Calculated properties

## TaAs in I41md
GGA-PBEsol results
atomic volume: 17.1 Å³/atom

## SiGe5N8 in Pm
SevenNet-l3i5 (machine-learned potential) results
atomic volume: 12.3 Å³/atom

## RhTe2 (rhodium telluride) in Pnnm, #58
PET-OMAD-S (machine-learned potential) results
atomic volume: 23.6 Å³/atom
measured: RhTe2 (Pa-3): volume = 22.27 Å³/atom (diffraction)

## CuFeI4 (copper iron iodide) in P2/m, #10
rev-vdW-DF2 results
atomic volume: 30.2 Å³/atom

## AgCrSe2 (silver chromium selenide) in R3m, #160
GGA-PBE results
atomic volume: 21.4 Å³/atom
measured: volume = 20.74 Å³/atom (300 K, diffraction)

## ordered In0.5Ga0.5Sb in P3m1, #156
PET-OMAD-S (machine-learned potential) results
atomic volume: 31.5 Å³/atom

## AgInTe2 (silver indium telluride) in P-4m2, #115
r²SCAN results
atomic volume: 34.0 Å³/atom
measured: AgInTe2 (I-42d): volume = 33.02 Å³/atom (diffraction)

## Hf3Ge2 in P4/mbm
PET-OMat-S (machine-learned potential) results
atomic volume: 19.0 Å³/atom

## SnGeBi4Te8 in Cm, #8
r2SCAN+D3(BJ) results
atomic volume: 33.5 Å³/atom

## L12 FePd3
MEAM (force field) results
atomic volume: 14.2 Å³/atom

## Li2PNbS6 in R3
GGA-PBE results
atomic volume: 22.3 Å³/atom

## delafossite AgInO2 in R-3m
GGA-PBEsol results
atomic volume: 14.6 Å³/atom
measured: volume = 14.63 Å³/atom (diffraction)

## Ga4SbAs2P in P-42m, #111
GFN1-xTB (tight binding) results
atomic volume: 24.8 Å³/atom

## Hf-Zr-Nb-W compound HfZrNb2W2 in Pmma, #51
DFT-LDA results
atomic volume: 18.2 Å³/atom

## wurtzite CdSe in P63mc
r²SCAN results
atomic volume: 28.9 Å³/atom
measured: volume = 28.05 Å³/atom (diffraction)

## NbW3S3Se4Te in Cm
GFN1-xTB (tight binding) results
atomic volume: 17.9 Å³/atom

## In2CS in R3m, #160
MACE-MPA-0 (machine-learned potential) results
atomic volume: 21.3 Å³/atom

## ZnSe (zinc selenide) in P4/nmm, #129
DFT-LDA results
atomic volume: 20.9 Å³/atom
measured: ZnSe (F-43m): volume = 22.55 Å³/atom (diffraction)

## YAlO3 (yttrium aluminum oxide) in R-3c, #167
DFT-LDA results
atomic volume: 9.7 Å³/atom
measured: YAlO3 (P63/mmc): volume = 12.34 Å³/atom (diffraction)

## MgZrN2 in R-3m
PET-OMat-S (machine-learned potential) results
atomic volume: 11.6 Å³/atom

## Ti-Mo compound TiMo in P21/m, #11
GGA-PBE results
atomic volume: 16.1 Å³/atom

## rock salt HfN in Fm-3m, #225
GGA-PBE results
atomic volume: 11.5 Å³/atom
measured: volume = 11.53 Å³/atom (diffraction)

## SC16 GaAs
DFT-LDA results
atomic volume: 20.4 Å³/atom
measured: GaAs (F-43m): volume = 22.59 Å³/atom (diffraction)

## ordered K0.25Na0.75H in Pm-3m, #221
PET-OMAD-S (machine-learned potential) results
atomic volume: 16.2 Å³/atom